Calculated properties

- HfTaF6 (#225): PBEsol (remark: doubtful: a missing or small moment may come from starting with too little spin, or none) density of states within about 0.2 eV of the Fermi level 0.985 states/eV per atom, elastic constant C11 280.9 GPa, elastic constant C12 19.88 GPa, elastic constant C44 -12.27 GPa
- CdHg2Zn2Se5 (#119), -2% biaxial strain in the (001) plane: r2SCAN+SOC energy relative to the unstrained cell 3.649 meV/atom, mean in-plane stress, positive in tension -1.126 GPa
- ZnCu6Si (#187): PBEsol density of states within about 0.2 eV of the Fermi level 0.293 states/eV per atom
- chalcopyrite AgAlS2 (I-42d), -1% uniaxial strain along [001]: PBEsol static dielectric constant 8.3
- C5H3ClN2O2 (#1), at 6 GPa: DSH calculated smallest direct gap 4.567 eV
- Ba2SrO3 (Immm), +1.5% uniaxial strain along [010]: rigid-ion Morse (force field) energy relative to the unstrained cell 1.781 meV/atom, uniaxial stress, positive in tension 1.888 GPa
- Mg2Zn2S3Te (Amm2), -2.4% uniaxial strain along [010]: PBEsol (remark: doubtful) static dielectric constant 8.7
- Mg2HgSTe2 (#44): r²SCAN (remark: without LO-TO splitting) highest zone-center phonon 318 cm-1
- Pb2MgSSe2 (#44): TM formation energy -0.79 eV/atom
- BaMgBiF (#129), +1% biaxial strain in the (001) plane: r2SCAN+D3(BJ) (remark: without LO-TO splitting) highest zone-center phonon 271 cm-1
- Ba2Cd3Ge (#166): AM05 formation energy -0.34 eV/atom
- AuCu (#221): HSE12s density of states within about 0.2 eV of the Fermi level 0.227 states/eV per atom
- SrCuO6I (#149), +1.5% uniaxial strain along [1-100], other dimensions held: r2SCAN+D4 largest spin moment on one atom 1.012 μB, energy relative to the unstrained cell 1.919 meV/atom, uniaxial stress, positive in tension 3.004 GPa
- wurtz-stannite MgCu2SiS4, +1% biaxial strain in the (001) plane: r²SCAN volume 18.9 Å³/atom [measured: unstrained MgCu2SiS4 (Pmn21): volume = 18.83 Å³/atom (293 K, diffraction)]
- In5As2Sb3 (R3m), -0.75% biaxial strain in the (11-20) plane: r²SCAN (remark: without LO-TO splitting) highest zone-center phonon 212 cm-1
- Ni3Sn4 (C2/m), at 5 GPa: r²SCAN lowest optical phonon at the zone centre (negative if imaginary) 102.1 cm⁻¹
- Au3Ag2Sn (#155): HSE06 (remark: without LO-TO splitting) highest zone-center phonon 141 cm-1
- BaCdPb (#194): LDA (remark: doubtful: it includes the strain energy of another functional's geometry) formation energy -0.47 eV/atom
- Pd2CdZn6 (#189): vdW-DF3-opt2 volume 15.1 Å³/atom
- Cd5HgZn2Te8 (P3m1): Stillinger-Weber (force field) elastic constant C44 16.43 GPa, Poisson's ratio (Hill average) 0.314, longitudinal speed of sound in a polycrystal 3.415 km/s, transverse speed of sound in a polycrystal 1.777 km/s, elastic Debye temperature 185.7 K
- Ti4As5 (#87): PBEsol density of states within about 0.2 eV of the Fermi level 0.445 states/eV per atom, shear modulus (Hill average) 54.47 GPa, Young's modulus (Hill average) 138.1 GPa, elastic constant C11 195.3 GPa, elastic constant C12 57.95 GPa, elastic constant C13 33.22 GPa
- Sc2Ge (#129): HSE12s density of states within about 0.2 eV of the Fermi level 0.352 states/eV per atom
- ScIn2S4Br (#12): HSE06 density 4.343 g/cm³, mean distance to the nearest neighbour 2.608 Å, lattice constant a 12.12 Å, lattice constant b 3.674 Å, lattice constant c 9.214 Å, β of the conventional cell 115.8 °
- Cu2ZnSiS2Se2 (Fmm2), -3% biaxial strain in the (001) plane, other dimensions held: BLYP energy relative to the unstrained cell 17.35 meV/atom, mean in-plane stress, positive in tension -4.512 GPa